First-principles data

Bi2O2Se in I4/mmm, under 10 GPa | OFR2 | atomic volume 17 Å^3/atom [lab value: Bi2O2Se (I4/mmm) at ambient pressure: volume = 18.49 Å³/atom (diffraction)]
pyrite-type PtN2, +1.5% [001] uniaxial strain | r2SCAN+rVV10 | theoretical VBM–CBM gap 1.5 eV
Ba6MgZnO8 in R32 | HISS+SOC (remark: without LO-TO splitting) | highest phonon wavenumber at q = 0 (without LO–TO splitting) 666 cm⁻¹
β-brass (CuZn) in Pm-3m | PBEsol | Poisson's ratio from the Hill-averaged bulk and shear moduli 0.375 [lab value: Poisson's ratio = 0.356 (298 K, adiabatic, Hill average of single-crystal elastic constants, ultrasonic)]